Computed values

With DFT (r2SCAN), we obtain for HfZnO3 in R3c a ΔH_f of -2.87 eV atom⁻¹. Calculations on antiperovskite Rb3OBr with AFQMC on the volume (with the RPA's size correction and r2SCAN+rVV10's curve) yield an AFQMC equilibrium volume of 32.46 Å^3/atom and a B_0 (AFQMC) of 19 GPa. With DFT (PBE), we obtain for Os7Sc4Ge6 in Im-3m a density of 11.82 g/cm3, an energy above the lowest-energy combination of other phases of 39 meV/atom, a cohesive energy per atom of 6.17 eV atom⁻¹ and a density of states at the Fermi level of 0.97 per eV per atom. With DFT (r2SCAN), we obtain for In2MgO4 in Imma a ΔH_f of -2.14 eV atom⁻¹. With G0W0 from r2SCAN (with r2SCAN's spin-orbit coupling added), we obtain for PtK2F6 in P-3m1 a computed minimum direct band gap (G0W0+SOC) of 6.85 eV and a lowest direct bandgap relative to the fundamental bandgap (one-shot GW with spin-orbit interaction) of 0.03 eV. With DFT (PBE), we obtain for RbSbF6 in P63mc an atomic volume of 33.4 Å^3/atom. With DFT (r2SCAN), we obtain for Ru3YSi2 in Imma a computed E_g of 0.00 eV. With hybrid DFT (HSE06), we obtain for CuBa2F6 in Cmce a computed direct gap E_g^dir of 4.62 eV. Calculations on CeB2C2 in P4/mbm with DFT (PBE) yield a ΔH_f of -0.43 eV atom⁻¹. With DFT (r2SCAN), we obtain for CaCO3 in Cmcm a ΔH_f of -2.41 eV atom⁻¹. Experiment gives CaCO3 (R-3c) a formation enthalpy of -288.4 kcal/mol (298 K). Calculations on Mg9CuO10 in P-3m1 with DFT (PBE) yield a ΔH_f of -2.43 eV atom⁻¹. With PET-MAD corrected by r2SCAN, by classical dynamics, we obtain for VAlO4 in P-1 (temperature: 800) a mean coefficient of linear thermal expansion between 300 and 800 K of 6.7 ×10⁻⁶ K⁻¹. With DFT (r2SCAN), we obtain for SnNi4AsP2 in Pmn21 a Ni d-band centre (occupied states only) of -2.77 eV. Calculations on TcVF6 in R-3 with r2SCANh yield a max. atomic moment of 2.14 μB and a magnetization of 0.00 T. Calculations on Ag2FeGeSe4 in Pmn21 with DFT (r2SCAN) yield a computed E_g of 0.56 eV. Calculations on CuRbBr4 in C2/c with r2SCAN+rVV10 yield a density of 4.20 g/cm3, an energy above the lowest-energy combination of other phases of 53 meV/atom and a cohesive energy per atom of 2.67 eV atom⁻¹. With DFT (PBE), we obtain for RbPN2 in R-3m a modulus of rigidity (G) of 87 GPa and a Young's modulus of elasticity of 215 GPa. With PBEsol+DMFT at 600 K, we obtain for PdMnF4 in Pmn21 (double counting: following, kelvin: 600) a proportion of states on the magnetic ions at the poorer edge of the DMFT band gap, defined as 0 if the gap is absent or set by a broad band of 78 %. Calculations on 4H-SnS2 in P63mc with r2SCAN+rVV10 yield a density of 4.38 g/cm3, an energy above the lowest-energy combination of other phases of -86 meV/atom and a cohesive energy per atom of 3.73 eV atom⁻¹. As measured, SnS2 (P-3m1) has a cohesive energy of 3.49 eV per atom (heats of formation). As measured, SnS2 (α) has a density of 4.5 g/cm³. Calculations on AlScO3 in R-3 with DFT (PBE) yield an atomic volume of 10.3 Å^3/atom. Experiment gives AlScO3 (Pnma) a volume of 9.30 Å³/atom (diffraction). With DFT (r2SCAN), we obtain for UYSe5 in P42mc a ΔH_f of -1.43 eV atom⁻¹. Calculations on Cs3SbS3 in P213 with HSEsol yield a computed E_g of 3.47 eV. Calculations on ThMoO4(TeO3) in P3m1 with r2SCAN+D4 yield a density of 5.20 g/cm3. With DFT (r2SCAN), we obtain for Ir3VHf9Si in P63/mmc a computed E_g of 0.00 eV. With DFT (r2SCAN), we obtain for Y2IrSi3 in P6/mmm a ΔH_f of -1.00 eV atom⁻¹. Calculations on Mo2CH in P63/mmc (no spin) with DFT (r2SCAN) yield a modulus of rigidity (G) of 142 GPa and a Young's modulus of elasticity of 367 GPa. Calculations on PdK4Se5 in Pmma with r2SCAN+rVV10 yield an atomic volume of 27.5 Å^3/atom. With hybrid DFT (HSE06), we obtain for PdRa2TeO6 in Fm-3m a max. atomic moment of 1.34 μB, a magnetization of 0.00 T and an energy change from FM to the most stable non-FM ordering of -104 meV per magnetic atom. With r2SCAN+U, we obtain for V2BeO2F2 in I41md an atomic volume of 9.9 Å^3/atom. With r2SCANh, we obtain for NbBaKS4 in I-4 a computed direct gap E_g^dir of 2.81 eV, a density of 3.06 g/cm3 and an energy above the lowest-energy combination of other phases of 122 meV/atom. Calculations on Cu2BaGe2 in P4/nmm with DFT (r2SCAN) yield a magnetic moment of 0.00 Bohr magnetons per atom. Calculations on Mn3YO6 in Pban (double counting: following, kelvin: 600) with PBEsol+DMFT at 600 K yield a proportion of states on the magnetic ions at the poorer edge of the DMFT band gap, defined as 0 if the gap is absent or set by a broad band of 53 %.